According to HISS, tetragonal HfLu2Au in No. 123 has a lowest optical phonon frequency at Γ (imaginary shown as negative) of 67.21 cm-1. At the HSE06 hybrid DFT level, MgHg2S3 in Cc (+3.6% uniaxial strain along [010], other dimensions held) shows a calculated smallest valence-to-conduction band gap at the same k-point of 1.489 eV, an energy difference ΔE with respect to the unstrained lattice of 8.803 meV atom⁻¹ and a σ_uniaxial (tensile > 0) of 3.110 GPa. According to PBE0-1/3, rhombohedral ordered Mg0.5Hg0.25Zn0.25Te in No. 160 has a calculated smallest valence-to-conduction band gap at the same k-point of 2.496 eV. At the PET-OMat-S+D3(BJ) (machine-learned potential) level, tetragonal K2CdCl2Br2 in No. 139 shows a lowest optical phonon frequency at Γ (imaginary shown as negative) of 33.72 cm-1. According to MACE-MPA-0 (machine-learned potential), monoclinic LaAuAl in No. 12 has a lowest optical phonon frequency at Γ (imaginary shown as negative) of 44.78 cm-1. According to HSE06 hybrid DFT, cubic ordered Cs0.5Rb0.5VN2 in No. 216 has a ΔH_f of -0.80 eV per atom. At the HSE06 hybrid DFT level, rhombohedral CaMnF6 in No. 166 shows a lowest optical phonon frequency at Γ (imaginary shown as negative) of -57.15 cm-1. At the SevenNet-0 (machine-learned potential) level, orthorhombic Mn5Ru in No. 65 (remark: doubtful: it relaxed to a cell whose proportions differ from the given one's by over 8%) shows a volume of 11.2 Å³ per atom. At the rVV10 level, galena (lead monosulfide) in No. 225 shows a calculated band gap of 0.45 eV. Measurements on it find a band gap of 0.42 eV (NaCl type). At the PBEsol+DMFT level, trigonal Zr2NbN3 in No. 164 shows a calculated band gap of 0.00 eV. According to optB88-vdW, trigonal MgCd5Se4Te2 in No. 157 has a CBM effective mass of 0.09 m_e. At the PBEsol0 level, rhombohedral Sr4SnSe5 in No. 166 (remark: without LO-TO splitting) shows a top zone-centre optical mode of 200 cm-1. According to GGA-PBEsol, cubic ZrRhCuSn in No. 216 (remark: without LO-TO splitting) has a top zone-centre optical mode of 186 cm-1. According to PET-MAD-S 1.6 (machine-learned potential), orthorhombic Hf2CoN in No. 63 (uniaxial strain ∥ [010]: -1.6%) has a volume of 13.6 Å³ per atom. According to r2SCAN meta-GGA, L12 VNi3 has a lowest optical phonon frequency at Γ (imaginary shown as negative) of 206.0 cm-1. At the GGA-PBEsol level, cubic ordered Ta0.5Nb0.5Mo in No. 216 shows an electronic DOS in a window of about ±0.2 eV centered on the Fermi energy of 0.693 states/eV per atom, an average band velocity magnitude at E_F of 6.849 10⁵ m/s, a polycrystalline shear modulus in the Voigt-Reuss-Hill approximation of 80.22 GPa, an E_VRH of 216.5 GPa, a direction-averaged ω_p of 8.171 eV and a ρ_0λ averaged over transport directions of 6.438 10⁻¹⁶ Ω m². According to PBEsol+D3(BJ)+U, tetragonal ordered Mg0.5Cd0.25Zn0.25Se in No. 121 has a CBM effective mass of 0.14 m_e. At the GGA-PBEsol level, CdHgZn2Se4 in I-4 shows a B_0 of 58 GPa. According to r2SCAN meta-GGA, tetragonal Nb4N5 in No. 87 (biaxially strained by -1.6% in the (001) plane) has a length of lattice vector a of 6.773 angstrom, a length of lattice vector c of 4.308 angstrom, a crystal density of 7.423 g/cm3, an average nearest-neighbor distance of 2.096 angstrom, a minimum first-shell coordination distance d_min of Nb of 2.060 angstrom and a d_max from Nb to its first coordination shell of 2.197 angstrom. Experiment gives unstrained Nb4N5 (I4/m) a = 6.873, c = 4.298 Å (diffraction). At the r2SCAN+SOC level, orthorhombic Ga3BP4 in No. 25 shows a calculated band gap of 1.15 eV. According to PET-OMAD-S (machine-learned potential), tetragonal Ag2CdSiTe4 in No. 121 has a B_0 of 45 GPa. According to r2SCAN meta-GGA, monoclinic In4HgSeTe2 in No. 10 (under 1 GPa) has a length of lattice vector a of 7.198 angstrom, a lattice parameter b of 4.306 angstrom, a length of lattice vector c of 7.571 angstrom, a crystal density of 7.448 g/cm3, an average nearest-neighbor distance of 2.962 angstrom and a minimum first-shell coordination distance d_min of Se of 2.903 angstrom. According to vdW-DF-cx, hexagonal Ti6Se5O in No. 189 has an electronic DOS in a window of about ±0.4 eV centered on the Fermi energy of 0.369 states/eV per atom. According to revTPSS, orthorhombic ordered CdBeS1.5Se0.5 in No. 38 has a calculated smallest valence-to-conduction band gap at the same k-point of 1.606 eV. According to r2SCAN meta-GGA, triclinic CuAg3In2 in No. 1 has a volume of 17.9 Å³ per atom. According to GGA-PBEsol, tetragonal HfAu4 in No. 87 (uniaxial strain ∥ [001]: -0.5%) has a volume of 17.4 Å³ per atom. At the r2SCAN meta-GGA level, trigonal bismuth oxysulphide in No. 164 (biaxially strained by -2% in the (0001) plane) shows an energy difference ΔE with respect to the unstrained lattice of 7.679 meV atom⁻¹ and a mean in-plane stress σ_∥ (positive = tensile) of -3.254 GPa. At the r2SCAN meta-GGA level, trigonal MoTiSi3C5 in No. 156 shows a ΔH_f of -0.05 eV per atom. According to SCAN+rVV10, hexagonal RbNaS in No. 187 has a calculated smallest valence-to-conduction band gap at the same k-point of 2.301 eV. At the DFT-LDA level, rhombohedral La2SeF2Cl2 in No. 166 (uniaxial strain ∥ [1-100]: -1.2%) shows an energy difference ΔE with respect to the unstrained lattice of 1.093 meV atom⁻¹ and a σ_uniaxial (tensile > 0) of -1.381 GPa. At the HSE06+D3(BJ) level, orthorhombic CN6O in No. 62 shows a calculated smallest valence-to-conduction band gap at the same k-point of 5.198 eV. At the r2SCAN+D3(BJ) level, triclinic ordered HfTeSe2.5S1.5 in No. 1 shows a calculated band gap of 0.91 eV.